Computed values

crystal, symmetry, case, method, remark, result, lab value
tetragonal Eu2Cs2OTe2, I4/mmm, -, r2SCAN+rVV10, -, volume 34.5 Å³/atom, -
NaSnN, P63mc, -, r2SCAN+rVV10, -, density 5.01 g/cm³; cohesive energy 3.36 eV/atom, -
trigonal CrMnTeI, P-3m1, -, r2SCAN+rVV10, -, formation energy -0.37 eV/atom, -
monoclinic Mo2O5, C2/c, -, r2SCAN+U, -, largest atomic moment 1.51 μB; lead of parallel spins over the best other order -1.1 meV per magnetic atom, -
kesterite-type SnMnCu2Se4, -, -, r2SCAN+rVV10, -, volume 23.3 Å³/atom, -
tetragonal RaLiSF, P4/nmm, -, r2SCAN meta-GGA, -, density 5.55 g/cm³; energy above competing phases 37 meV/atom; cohesive energy 4.40 eV/atom, -
trigonal GaLiCs2F6, P-3m1, -, HSE06 hybrid DFT, -, calculated least direct gap 9.00 eV, -
monoclinic Fe2SeS3, Pc, -, r2SCAN+rVV10, -, calculated band gap 1.17 eV, -
A-site-ordered perovskite Co4Cu3YO12, -, -, r2SCAN meta-GGA, -, bulk modulus 252 GPa, -
monoclinic MoZrBr2Cl6, P2, -, r2SCAN+U+rVV10, -, magnetic moment 0.00 μB/atom, -
titanite-type CaSi2O5, C2/c, -, HSE06 hybrid DFT, -, calculated least direct gap 7.19 eV, -
rhombohedral Cr2SbO6B, R3, -, r2SCAN meta-GGA, -, formation energy -2.17 eV/atom, -
Na2MgSnGe4, I-42d, -, HSE06 hybrid DFT, -, calculated least direct gap 1.30 eV, -
rhombohedral ZnCo8Lu3, R-3m, -, r2SCAN meta-GGA, the magnetic order is undecided, largest atomic moment 1.76 μB; magnetisation 0.00 T; size of the spin polarisation at Fermi level 0.0 %; lead of parallel spins over the best other order -2 meV per magnetic atom, -
Sc3CNHCl, P2/m, -, r2SCAN+rVV10, -, volume 13.3 Å³/atom, -
Li8Ni2Rh5B4, Amm2, -, r2SCAN meta-GGA, -, volume 11.4 Å³/atom, -
tetragonal Ga4SiSe4, I-4, -, GGA-PBE, -, density 4.56 g/cm³; cohesive energy 3.32 eV/atom, -
monoclinic CoCsO2, C2, -, r2SCAN linear response, -, magnon bandwidth by linear response 114 meV; Curie-Weiss temperature by linear response -568 K; magnon speed by linear response 36.6 km/s, -
cubic Pd6YLa, Fm-3m, -, r2SCAN meta-GGA, -, volume 17.8 Å³/atom, -
K3Sc(O2)3, R-3c, -, DD-r2SCANH, -, excess of the least direct gap over the band gap by DD-r2SCANH 0.00 eV, -
monoclinic Gd2O3, C2/m, -, GGA-PBE, -, largest atomic moment 6.78 μB; magnetisation 0.00 T; lead of parallel spins over the best other order -8 meV per magnetic atom, -
monoclinic WV2O8, C2, -, r2SCAN with spin-orbit coupling, -, spin splitting at the valence edge in r2SCAN 0.000 meV; Rashba coefficient of the valence edge in r2SCAN 0.00 eV Å; spin splitting at the conduction edge in r2SCAN 28 meV; Rashba coefficient of the conduction edge in r2SCAN 0.34 eV Å; share of the conduction edge's spins on one axis in r2SCAN 70 %, -
rhombohedral Ni7Ti4Zr2, R-3m, -, "the learned potential PET-OMATPES, at its own relaxed structure and not DFT's", -, "volume, as a learned potential alone relaxes it 13.64 Å³ per atom; formation energy, as a learned potential alone relaxes it -0.357 eV per atom; energy above rivals, as a learned potential alone relaxes it 71 meV per atom", -
CrSnOsO6, P42nm, -, r2SCAN meta-GGA, -, magnetic moment 0.00 μB/atom, -
orthorhombic ReV3B4, Pmm2, -, GGA-PBE, -, formation energy -0.72 eV/atom, -
orthorhombic RhCaSrH5, Imm2, -, r2SCAN meta-GGA, -, electronic permittivity by r2SCAN 6.47, -
tetragonal Pt2W5Sc, P4/mmm, -, GGA-PBE, -, volume 16.8 Å³/atom, -
low-temperature orthorhombic NaCN, Pmmn, -, HSE06 hybrid DFT, -, calculated band gap 6.88 eV, -
trigonal Bi4GeTe7, P-3m1, -, r2SCAN+D4, -, calculated band gap 0.86 eV, "band gap 0.21 eV (powder, temperature dependence of resistivity in the intrinsic region)"
hexagonal Al3ScY2, P6_3/mmc, spin-paired calculation, r2SCAN meta-GGA, -, volume 22.2 Å³/atom, -
tetragonal PtZr4Si, P4/nbm, -, r2SCAN meta-GGA, -, formation energy -0.75 eV/atom, -
orthorhombic Re2B, Fddd, -, r2SCAN meta-GGA, -, magnetic moment 0.00 μB/atom, -